According to PBE0@PBE, MgZnO2 (P-4m2) (+1% biaxial strain in the (100) plane) has a theoretical smallest direct gap of 4.388 eV. When MgZnO2 (alloy, P63mc) is measured, the band gap is 4.5 eV (film). According to GGA-PBEsol, trigonal As2Mg2Sr (P-3m1) (remark: without LO-TO splitting) has a highest zone-center phonon of 266 cm-1. At the PET-OMAD-S (machine-learned potential) level, antifluorite Na2S (Fm-3m) (-1% biaxial strain in the (001) plane) shows an energy relative to the unstrained cell of 0.825 meV/atom and a mean in-plane stress, positive in tension of -0.593 GPa. According to GGA-PBEsol, purple gold (Al2Au) (+2% biaxial strain in the (001) plane) has a resistivity times mean free path, ρλ (in the basal plane) of 9.973 10⁻¹⁶ Ω m², a resistivity times mean free path, ρλ (along c) of 10.95 10⁻¹⁶ Ω m², an energy relative to the unstrained cell of 5.450 meV/atom and a mean in-plane stress, positive in tension of 2.574 GPa. At the GGA-PBEsol level, tetragonal CsI2Na (P4/mmm) (remark: doubtful: the cell and its end members may not have kept one structure) shows an energy of mixing from NaI and CsI in the Fm-3m structure of 109.7 meV/atom. According to GGA-PBEsol, CaMg2 (P6/mmm) has a volume of 28.1 Å³/atom. Experiment gives CaMg2 (P63/mmc) a volume of 28.62 Å³/atom (diffraction). According to GGA-PBE, sphalerite-type CdTe has an electron effective mass of 0.05 m_e. As measured, CdTe (F-43m) has an electron mass of 0.096 m_e (298 K, density-of-states). At the r²SCAN level, cubic F2Sr shows a hole mass (harmonic mean over directions) of 2.245 m_e. According to LDA, rhombohedral BrKO3 (R3m) (+3.6% biaxial strain in the (0001) plane, other dimensions held) has a theoretical band gap of 3.88 eV. At the WC level, defect chalcopyrite Ga2HgTe4 (I-4) shows a hole mass (harmonic mean over directions) of 0.149 m_e. According to LDA, orthorhombic Cu2Ni (Immm) has a volume of 10.6 Å³/atom. According to PET-OMAD-S (machine-learned potential), rhombohedral CdMgSe2 (R3m) (remark: without LO-TO splitting) has a highest zone-center phonon of 272 cm-1. According to GGA-PBEsol, cubic Rb2Te (Fm-3m) (on the lattice of Rb2Se) (remark: doubtful) has a hole mass (harmonic mean over directions) of 1.681 m_e. According to GGA-PBEsol, cubic LiZr (Pm-3m) (remark: without LO-TO splitting) has a highest zone-center phonon of 406 cm-1. At the GGA-PBEsol level, Zr3Al (Pm-3m) (at 6 GPa) shows a volume of 19.3 Å³/atom. In experiments on Zr3Al (Pm-3m) at ambient pressure, the volume is 21.18 Å³/atom (diffraction). According to GGA-PBEsol, Ti2AlC MAX phase (P63/mmc) (+3% biaxial strain in the (0001) plane) has a volume of 14.3 Å³/atom.